Q: What does DFT-PBE give for WC-type tantalum carbide (No. 187)?
A: The formation enthalpy is -0.24 eV/atom.
Experiment gives TaC (phase not stated) a formation enthalpy of -144.1 kJ/mol (single crystal, 298.15 K, extrapolated to x = 1 from TaC_x data, oxygen bomb calorimetry).

Task: estimate the PW91 result for fct iron platinum (under biaxial strain of -0.5% in the (001) plane).
Answer: electronic density of states near the Fermi level (within about 0.2 eV) 0.609 states/eV per atom, mean Fermi velocity ⟨vF⟩ 5.313 10⁵ m/s, spin polarisation in the vicinity of the Fermi level -27.04 % and largest single-site spin moment (m_max) 2.828 μ_B
As measured, FePt (P4/mmm) has an ordered moment of 2.8 μB (for Fe, by neutron diffraction, on a bulk sample).

Q: What does SevenNet-l3i5+D3(BJ) (machine-learned potential) give for Ti3SiO8 (No. 65)?
A: The atomic volume is 9.8 Å^3/atom.

Task: estimate the DFT-PBEsol result for CoRuV2Si2 (No. 166) (under biaxial strain of -0.5% in the (0001) plane).
Answer: lattice parameter along the a axis 3.751 Å, cell length c 20.95 Å, crystal density 6.205 g/cm³, average nearest-neighbor distance 2.381 Å, minimum first-shell distance around Ru 2.432 Å and longest Ru–X distance (X = first-shell neighbor) 2.553 Å

Task: estimate the DFT-PBEsol result for SnCuAg2 (No. 25) (+1% [010] uniaxial strain).
Answer: longest Cu–X distance (X = first-shell neighbor) 2.975 Å and average Poisson strain -0.365 %

Task: estimate the DFT-PBEsol result for Au2Na4CSe (No. 38) (remark: doubtful).
Answer: electronic density of states near the Fermi level (within about 0.2 eV) 0.048 states/eV per atom

Task: estimate the PBE+D3(BJ) result for ZrSeTe (No. 187) (with the lattice vectors of MoSeTe).
Answer: average nearest-neighbor distance 2.749 Å and average of the 6 shortest interatomic distances from the Zr site 2.749 Å

Q: What does DFT-PBEsol give for SnSi3O8 (No. 5)?
A: The lattice parameter along the a axis is 7.219 Å, the lattice parameter b is 7.181 Å, the cell length c is 7.238 Å, the crystal density is 2.929 g/cm³, the average nearest-neighbor distance is 1.651 Å and the angle β between the conventional lattice vectors a and c is 90.40 deg.

Task: estimate the PET-MAD-S 1.6 (machine-learned potential) result for wurtzite magnesium sulfide (No. 186) (remark: without LO-TO splitting).
Answer: highest Γ-point phonon frequency 339 cm^-1
As measured, MgS (Fm-3m) has a highest zone-centre phonon of 240 cm⁻¹ (infrared spectroscopy).

Q: What does DFT-r2SCAN give for SnHgSTe (No. 123) (under 4 GPa)?
A: The lattice parameter along the a axis is 4.228 Å, the cell length c is 5.612 Å, the crystal density is 7.928 g/cm³, the average nearest-neighbor distance is 2.806 Å and the average of the 6 shortest interatomic distances from the Hg site is 2.928 Å.

Q: What does PET-OMAD-S (machine-learned potential) give for Al2Ga3InN6 (No. 156)?
A: The atomic volume is 11.7 Å^3/atom.

Q: What does DFT-PBE give for SiSbAsO7 (No. 173) (under 20 GPa)?
A: The lattice parameter along the a axis is 4.710 Å, the crystal density is 4.868 g/cm³, the average nearest-neighbor distance is 1.725 Å, the minimum first-shell distance around Si is 1.729 Å, the longest Si–X distance (X = first-shell neighbor) is 1.788 Å and the relative change in volume ΔV/V0 is -20.14 %.

Task: estimate the r²SCAN+rVV10 result for Ta2Ti4CN (No. 164).
Answer: electronic density of states near the Fermi level (within about 0.2 eV) 0.944 states/eV per atom

Task: estimate the DFT-HSE06 result for a two-dimensional (2D) nanosheet of W2Se3Te.
Answer: calculated VBM–CBM gap 1.92 eV

Q: What does DFT-r2SCAN give for NiB (P63/mmc)?
A: The electronic density of states near the Fermi level (within about 0.2 eV) is 0.495 states/eV per atom and the mean Fermi velocity ⟨vF⟩ is 4.356 10⁵ m/s.

Q: What does DFT (LDA) give for PbHg4Se5 (Imm2)?
A: The calculated VBM–CBM gap is 0.47 eV.